Calculated properties

AgSbS2 (C2/c) by r²SCAN+rVV10 -> volume 22.8 Å3/atom; vs measured: AgSbS2 (Cc): volume = 23.17 Å³/atom (diffraction)
Na$_{2}$K$_{3}$Se$_{4}$I (R$\bar{3}$m, rhombohedral) by r²SCAN+rVV10 -> volume 32.3 Å3/atom
SnZrSe$_{3}$ (Pnma, orthorhombic) by HSE06+D3 -> volume 25.2 Å3/atom
Cu$_{2}$K$_{4}$Sb$_{3}$Te$_{8}$ (R$\bar{3}$m, rhombohedral) by DFT-r2SCAN -> volume 33.1 Å3/atom
Be$_{2}$SeI$_{2}$ (I$\bar{4}$m2, tetragonal) by vdW-DF-cx -> volume 25.1 Å3/atom
CrPtKF$_{6}$ (F$\bar{4}$3m, cubic) by DFT-r2SCAN -> volume 15.4 Å3/atom
Zn$_{18}$Ta$_{5}$ (P4/mmm, tetragonal), ISPIN = 1 by DFT-r2SCAN -> volume 14.8 Å3/atom
HgBiRbF$_{6}$ (P$\bar{6}$, hexagonal) by DFT-r2SCAN -> volume 14.8 Å3/atom
PtMnSr$_{2}$O$_{6}$ (I4/m, tetragonal) by DFT-PBE -> volume 12.1 Å3/atom
InF$_{3}$ (Fd$\bar{3}$m, cubic) by DFT-PBE -> volume 22.3 Å3/atom; vs measured: InF3 (R-3c): volume = 15.19 Å³/atom (diffraction)
CaSnB$_{2}$O$_{6}$ (P6$_{3}$/m, hexagonal) by DFT-r2SCAN -> volume 11.1 Å3/atom; vs measured: CaSnB2O6 (R-3): volume = 10.96 Å³/atom (diffraction)
Co$_{6}$MgGe$_{6}$ (P6/mmm, hexagonal) by DFT-r2SCAN -> volume 12.8 Å3/atom; vs measured: volume = 13.27 Å³/atom (diffraction)
Sr2FeSnO6 (R-3) by r²SCAN+U -> volume 12.4 Å3/atom
kirschsteinite (FeCaSiO$_{4}$) by r²SCAN+U -> volume 12.5 Å3/atom
Zn$_{4}$NaSb$_{3}$ (P6$_{3}$/mmc, hexagonal) by r²SCAN+rVV10 -> volume 24.4 Å3/atom; vs measured: volume = 24.94 Å³/atom (295 K, diffraction)
BaBOF3 (Ama2) by DFT-r2SCAN -> volume 12.9 Å3/atom; vs measured: BaBOF3 (Pnma): volume = 14.17 Å³/atom (diffraction)
La7Ni3 (P63mc) by DFT-r2SCAN -> volume 28.4 Å3/atom; vs measured: volume = 28.83 Å³/atom (diffraction)
CdPtScLi (F$\bar{4}$3m, cubic) by DFT-r2SCAN -> volume 17.3 Å3/atom
OsYBa$_{2}$O$_{6}$ (Fm$\bar{3}$m, cubic) by DFT-PBE -> volume 14.9 Å3/atom
KAu2I3 (C2/m) by r²SCAN+rVV10 -> volume 39.5 Å3/atom
LaYPt2In (P42/mnm) by DFT-r2SCAN -> volume 23.4 Å3/atom
Hf$_{2}$CrCN$_{2}$ (C2/m, monoclinic) by DFT-r2SCAN -> volume 11.0 Å3/atom
Ca$_{4}$GdO$_{10}$B$_{3}$ (Cm, monoclinic) by DFT-PBE -> volume 12.8 Å3/atom; vs measured: volume = 12.49 Å³/atom (diffraction)
SnAgBa (P6$_{3}$/mmc, hexagonal), ISPIN = 1 by DFT-r2SCAN -> volume 33.0 Å3/atom
Na$_{4}$SiO$_{4}$ (P$\bar{4}$2$_{1}$c, tetragonal) by DFT-PBE -> volume 13.2 Å3/atom; vs measured: Na4SiO4 (P-1): volume = 12.71 Å³/atom (diffraction)
ZnSrB$_{2}$O$_{5}$ (C2, monoclinic) by DFT-r2SCAN -> volume 11.8 Å3/atom
WS$_{3}$ (P2$_{1}$/m, monoclinic) by r²SCAN+rVV10 -> volume 19.7 Å3/atom
CsAuClF2 (I4/mmm) by r²SCAN+rVV10 -> volume 24.6 Å3/atom
TiGeSi (Fdd2, orthorhombic) by DFT-r2SCAN -> volume 14.9 Å3/atom
Al$_{8}$Re$_{4}$Sc (I4/mmm, tetragonal) by DFT-r2SCAN -> volume 15.9 Å3/atom
AlTlS$_{2}$ (C2/c, monoclinic) by DFT-PBE -> volume 28.6 Å3/atom
Sr(OH)2 (Cmc21) by r²SCAN+rVV10 -> volume 11.3 Å3/atom